* In3GaP4 in P-43m, -2.4% uniaxial strain along [110]: GW (G0W0@PBE) computed band gap 1.30 eV [measured: In0.75Ga0.25P (P63mc): band gap 1.6 eV (nanostructure, 10 K, photoluminescence assigned to band-to-band emission)]
* ZrPb₂GeO₆ in Amm2, -3.6% biaxial strain in the (100) plane: HSE computed band gap 3.26 eV
* Y4MnFe3Si4 in P-4m2, on the lattice of La4MnFe3Si4: GGA-PBEsol computed band gap 0.00 eV
* CaSi₆N₈ in Imm2: HSE06@PBE computed band gap 4.48 eV
* PdHfSi in Pnma, at 5 GPa: PBE0+D3(BJ)-ATM computed band gap 0.00 eV
* As₄P₃Br₃, sheet, -2.4% uniaxial strain along a shortest lattice vector: HSE06@PBE computed band gap 1.67 eV
* PbSrPI in Pmm2, on the lattice of SrPbAsI: HSE06@PBE computed band gap 0.59 eV
* 8H-SiC in P63mc, -3% uniaxial strain along [0001]: r²SCAN computed band gap 1.91 eV [measured: unstrained SiC (8H, P63mc): band gap 2.86 eV (indirect, exciton gap)]
* GaCsS₂-mC16 in C2/c, +1% uniaxial strain along [010], other dimensions held: mBJ computed band gap 4.46 eV
* In₂SeS, sheet, +1.2% biaxial strain in its plane: HSE computed band gap 2.50 eV
* In₄Cu₇Ni in P3̄m1, at 12 GPa: LDA computed band gap 0.00 eV
* Hf4CoCu in C2/m, +1.5% uniaxial strain along [010], other dimensions held: GGA-PBE computed band gap 0.00 eV
* TaGeSi in P4mm: r²SCAN computed band gap 0.00 eV [measured: TaGeSi (phase not stated): band gap 0 eV (metallic, no gap)]
* GaIn₃Sc₃N₇ in R3m: GGA-PBE computed band gap 0.65 eV
* P2TaNbO8 in Pm: GGA-PBEsol computed band gap 1.66 eV
* Nb₄AsP₃ in Cc, Cc order with 50% unlike pairs: HSEsol computed band gap 0.00 eV
* Ti₄CuLiS₈ in F4̄3m, -2% uniaxial strain along [111]: r²SCAN computed band gap 0.00 eV
* As₂O₂Te in R3m: GGA-PBE computed band gap 0.30 eV
* Rb2TaNbO6 in Pmm2: HSE06@PBE computed band gap 4.12 eV
* Al₂Ru in I4/mmm, +2% uniaxial strain along [100], other dimensions held: GGA-PBEsol computed band gap 0.00 eV [measured: unstrained Al2Ru (Fddd): band gap 0.3 eV (polycrystal, 95% dense, Arrhenius fit of resistivity above 500 K)]
* AlPb2PS6 in Fm-3m: GGA-PBE computed band gap 0.00 eV
* CrSe₂, sheet: HSEsol computed band gap 0.00 eV
* SnMgO₂ in P4mm: PBE0@PBE computed band gap 3.14 eV
* CuGaSSe in Cc, -2.4% biaxial strain in the (100) plane: AM05+U computed band gap 1.25 eV [measured: unstrained CuGaSSe (I-42d): optical gap 1.92 eV (absorption)]